With PBE, we obtain for the strontium lutetium aluminum germanide SrLuAl4Ge4 (#10) (+2.4% biaxial strain in the (001) plane) a density of states within about 0.2 eV of the Fermi level of 0.250 states/eV per atom and a mean in-plane stress, positive in tension of 2.562 GPa.
With PBEsol, we obtain for Li2MnO2F (#9) (-2% biaxial strain in the (001) plane) (remark: doubtful: the gap is so narrow that the bands may be inverted) a mean electron effective mass of 0.58 electron masses.
Calculations on wurtzite gallium monoarsenide with PBEsol yield a bulk modulus of 68 GPa. Experimentally, GaAs (F-43m) has a bulk modulus of 75.5 GPa (300 K, adiabatic).
Calculations on ordered InP0.5As0.5 (#160) with B3LYP+D3(BJ)-ATM yield a calculated band gap of 1.2 eV.
With LDA, we obtain for Si2CSn (R3m) (at 2 GPa) a density of states within about 0.2 eV of the Fermi level of 0.251 states/eV per atom and a mean Fermi velocity of 10.27 10⁵ m/s.
With PBEsol, we obtain for ordered Al0.25Ga0.75P (#215) (+3% biaxial strain in the (001) plane, other dimensions held) a lowest optical phonon at the zone centre (negative if imaginary) of 100.4 cm⁻¹.
With PBE, we obtain for In3AlGaN2Sb3 (Cm) a density of states within about 0.2 eV of the Fermi level of 0.183 states/eV per atom.
Calculations on HfZrCl8 (P2) with HSE06 yield a calculated band gap of 4.8 eV.
With PBE, we obtain for the lanthanum cobalt titanium oxide La2CoTiO6 (#225) (remark: not the ground state) a density of states within about 0.2 eV of the Fermi level of 0.503 states/eV per atom, a spin polarisation near the Fermi level of -82.41 % and a largest spin moment on one atom of 2.460 μB. In experiments on La2CoTiO6 (P21/c), the ordered moment is 2.88 μB (for Co, 1.5 K, neutron powder diffraction).
With rVV10, we obtain for CuH4NiO4 (#2) a formation energy of -0.9 eV per atom.
Calculations on orthorhombic TiNiSi (#62) (-1% biaxial strain in the (001) plane) with PBE yield a lattice constant a of 6.097 Å, a lattice constant b of 3.627 Å, a lattice constant c of 7.079 Å, a density of 5.713 g/cm³, a mean distance to the nearest neighbour of 2.390 Å and a shortest distance from Ni to its first shell of neighbours of 2.302 Å. In experiments on TiNiSi (Pnma), a = 6.148, b = 3.67, c = 7.017 Å (diffraction, on the paper's own axes).
With GFN1-xTB (tight binding), we obtain for ordered W0.5Mo0.5SSe (#156) (remark: without LO-TO splitting) a highest zone-center phonon frequency of 415 cm⁻¹.
Calculations on a two-dimensional (2D) nanosheet of AlBP2 with PBE yield a calculated smallest direct gap of 1.785 eV.
Calculations on WSTe (#160) (at 1 GPa) with PBE0 yield a calculated band gap of 1.5 eV.
With PBE+D3(BJ), we obtain for ScSbSe2Te (#160) a lattice constant a of 3.978 Å, a lattice constant c of 57.67 Å, a density of 5.701 g/cm³ and a mean distance to the nearest neighbour of 2.817 Å.
Calculations on NbPBr (P-6m2) (on the lattice of NbPCl) with vdW-DF-C09 yield a density of states within about 0.2 eV of the Fermi level of 0.376 states/eV per atom.